First-principles data

When gaseous InH(NEtMe) (name: (ethylmethylamido)hydridoindium) is calculated with binary-encounter-Bethe (BEB) theory on Hartree-Fock orbitals with an ωB97M-V threshold (remark: not checked against measurements), the maximum total ionisation cross section by electron impact is 15.0 Å² and the electron kinetic energy at the ionisation cross-section peak (E_peak) is 74 eV.

We ran PBE0-D3(BJ) on gaseous AsHMe2 and found that its dipole moment μ is 0.99 D, its E_HOMO is -6.85 eV, its calculated HOMO-LUMO energy gap is 6.60 eV, its zero-point vibrational energy (ZPVE) is 214.8 kJ/mol, its S° at T = 298 K is 309 J/(mol K) and its harmonic ν̃ of the most intense IR band is 2162 1/cm.

We ran PBEsol + Landauer transport on the H-decorated Σ9 (221)[1-10] symmetric tilt grain boundary in fcc Cu (interstitial, 5.21 solute atoms/nm²) (remark: the same calculation in r2SCAN missed its lab check on pure metals' clean boundaries) and found that its solute-induced increase in specific grain boundary resistance is 0.114 fΩ m², its specific resistance is 0.359 fΩ m², its average reflection probability R is 29.1 % and its Landauer–Büttiker conductance per unit area is 0.8089 ×10¹⁵ S/m².

We ran harmonic transition-state theory on RPBE//rev-vdW-DF2 on the surface reaction CHCHCHCCHCH_ads → CHCHCCH_ads + C2H2_ads over Ru(10-11) and found that its log10(k_f/s⁻¹) at 200 °C is 6.8, its log10(k_f/s⁻¹) at 300 °C is 7.9, its log10(k_f/s⁻¹) at 400 °C is 8.7 and its log10 of the reverse rate coefficient in s⁻¹ per surface site at 300 °C, for unit coverages of the reacting species is 4.2.

We ran ωB97M-V//ωB97X-D3(BJ) on the gas-phase dissociative electron attachment e⁻ + GeCl3(StBu) → GeCl2(StBu) + Cl⁻ (remark: not checked against measurements) and found that its thermochemical threshold E_th(0 K) is 0.20 eV.

When the aqueous conversion of [Ga(C4H3O6)(H2O)3] (octahedral, singlet, ligand bound by 1 alcohol O and 2 carboxyl O, protonated at alcohol O) to [Ga(C4H4O6)(OH)(H2O)3] (octahedral, singlet, ligand bound by 1 alcohol O and 1 carboxyl O, protonated at alcohol O and carboxyl O) (balanced by liquid water; ligand, in any protonation state: L-tartrate) is calculated with LC-ωPBE-D3(BJ)/SMD//B3LYP-D4 with no outer waters (remark: not checked against measurements), the ΔG°(25 °C) is 11.8 kJ/mol.

We ran r2SCAN+rVV10 on Rh_5 cluster on the clean m-HfO2(-111) surface (most favorable stacked or standing-up configuration) and found that its min. d(Rh–Rh), intracluster is 2.44 angstrom, its shortest distance to a surface O atom is 2.04 angstrom, its q_B(cluster) is 0.11 e, its net Hirshfeld spin moment of the cluster is 4.8 Bohr magnetons and its adhesion energy of the cluster to the support, without cluster relaxation energy (positive = attractive) is 6.79 eV.

When a Si dangling bond (backed by three Si, a centre of the Pb family) near the interface of Si(110)/SiO2/HfO2 system (0.7 Å into the Si from interface 1, the upper (110) face of Si against SiO2, total charge 0, reaction: Si• + H2 → Si-H + H) is calculated with RPBE (remark: one path at one site in one model; a doubtful saddle; no saddle lies above both ends; the same calculation in HSE06 missed its lab check), the energy of the transition state with respect to the neutral dangling bond plus free H2 is 1.59 eV.

When interstitial oxygen (O_i) in monoclinic zirconium dioxide (charge -1, spin 1/2, about C1 symmetry, nucleus: Zr with 7 O at 2.06 to 2.29 Å, 3.19 Å from the atom with the most spin) is calculated with DD-PBE0 on HSE06 geometries (remark: this charge is never the stable one; the isotropic part is numerically unsure by about 3 MHz; the isotropic part lacks core polarization), the isotropic component of the ⁹¹Zr hyperfine tensor is 6.02 MHz.

We ran r2SCAN on Ti3AlC2 (space group P63/mmc) and found that its lattice parameter a is 3.069 angstrom and its c-axis lattice parameter is 18.634 angstrom. In experiments on it, a = 3.062, c = 18.544 Å (powder XRD).

When a missing silicon atom (VSi) in β-silicon nitride (net spin moment: 1 μB for charge -1, 0 μB for charge -2) is calculated with HISS (remark: such values missed their lab check), the emission linewidth at 0 K for electron capture by the -1 charge state is 0.68 eV and the emission bandwidth at 0 K for hole capture by a center of charge -2 is 0.58 eV.

We ran r2SCAN+rVV10 on the removal of one surface atom as TiF4(g) on initially bare anatase TiO2(101), after replacing 2.6 O per nm² by 2 F each (1.16 nm² cell) (remark: not checked against measurements; an upper bound) and found that its removal energy at the easiest site found, with any ligands taken from the surface is 3.68 eV.

When scandium-site molybdenum (MoSc) in cubic scandia (space group No. 206) (site 8a, first coordination shell 6 × O, average site–O distance 2.12 Å) is calculated with r2SCAN with HSE06 band edges, the highest thermodynamically stable charge state is 3 e and the lowest stable defect charge state is -1 e.

When an interstitial La atom in organosilicate glass (SiCOH) with 25% CH2 bridges (charge +2 e, most stable site in each amorphous cell, cell-averaged) is calculated with r2SCAN (remark: the glass is a bond-switching model), the electrons lost by La according to Bader charge analysis is 1.74 e and the N↑ − N↓ is 1 Bohr magnetons.

When a surface Al atom (bonded to 3 O, and to N of the adsorbate; 0.3 Å above the adsorbate-free surface's top heavy atom; one of 3 alike) beside intact adsorbed Zr(NMe2)4 on bare α-Al2O3(0001) (coverage 0.73 per nm²) is calculated with PBEsol ΔSCF on r2SCAN+rVV10 geometries (remark: its lab check passed, but had no case like this; its calibration, in a metal, may not carry over), the BE(Al 2p3/2) relative to E_vac of the surface prior to adsorption (single-line experimental calibration) is 77.94 eV.

We ran PBE0-D3(BJ) on the gas-phase reaction Ru(allyl)2(CO)2 + NH3 → Ru(allyl)(NH2)(CO)2 + propene (remark: not checked against measurements) and found that its enthalpy change of the reaction at 298 K is 86.9 kJ/mol and its entropy of reaction, ΔS_rxn (T = 298 K, P = 1 bar) is 48 J/(mol K).

When CHC(a) → CH(a) + C(a) on the nickel (111) surface is calculated with harmonic transition-state theory on RPBE//rev-vdW-DF2, the log10(k_f/s⁻¹) at 200 °C is -1.1, the log10(k_f/s⁻¹) at 300 °C is 1.3, the log10(k_f/s⁻¹) at 400 °C is 3.1 and the log10 of the reverse rate coefficient in s⁻¹ per surface site at 300 °C, for unit coverages of the reacting species is 5.8.

When an O atom (bonded to 3 Zn at 1.89 to 1.91 Å) in amorphous In-Zn oxide (In:Zn = 1:2) (defect-free, quenched sample 2) is calculated with LAK on r2SCAN geometries (remark: such values missed their lab check; a learned potential made the glass), the ¹⁷O NMR quadrupolar coupling parameter C_Q is 3.68 MHz.

We ran ωB97M(2)//PBE0-D3(BJ) on the gas-phase reaction SiH2(SMe2) → SiH2 + Me2S (remark: not checked against measurements) and found that its bond dissociation enthalpy at 298 K is 111.2 kJ/mol.

When an O vacancy in amorphous In-Ga-Zn oxide (In:Ga:Zn = 1:2:1) (171-atom sample no. 2) is calculated with HISS (remark: a learned potential made the glass; not checked against measurements; corrected for the glass's own relaxation), the +2/0 transition level depth below the conduction band edge, from the global-minimum site of each charge state is 0.04 eV.

When an In atom (bonded to 5 O; 3.77 Å from the defect) at interstitial H (charge -1; as H on metal; nearest metals Zn at 1.6 Å, Zn at 1.7 Å, Zn at 2.6 Å, Zn at 2.6 Å and Zn at 2.8 Å) in amorphous In-Zn oxide (In:Zn = 1:3) is calculated with r2SCAN (remark: not checked against measurements; a learned potential made the glass; usually not the lowest form at this charge; includes a lasting rearrangement of the glass; without the cell's charged background, about 0.2 eV higher per unit of positive charge; with the core hole its sign may differ), the initial-state In 1s core-level shift (CLS) from the mean In binding energy in the defect-free film is 0.12 eV and the initial-state contribution to the In 1s binding energy shift, referenced to the same atom with no defect present is -0.07 eV.

When the gas-phase dissociative ionization e⁻ + TeBr → Te⁺ + Br + 2 e⁻ is calculated with CCSD(T)//ωB97X-D3(BJ) (remark: not checked against measurements), the thermochemical threshold E_th(0 K) is 10.98 eV.

We ran PBEsol on Mn at the Ir/β-Si3N4 coincidence phase boundary, (111) plane of Ir against (0001) plane of β-Si3N4 (one solute per 1.60 nm² of interface, lattice-matched at 25:3 surface cells with a 30° twist, mismatch strain of 3.2% and 3.2% taken up by Si3N4) (remark: not checked against measurements; an idealized interface, with no sites tried inside the Si3N4) and found that its ΔE_seg for the most stable segregation site, bulk Ir substitutional reference (negative = attractive) is -0.18 eV.

When interstitial C in W5Si3 (space group I4/mcm) is calculated with r2SCAN, the point-defect relaxation volume from a 192-site supercell calculation is 6.3 Å3, the shortest defect–Si distance is 1.89 angstrom and the net atomic charge of the C defect atom from Bader analysis is -2.40 e.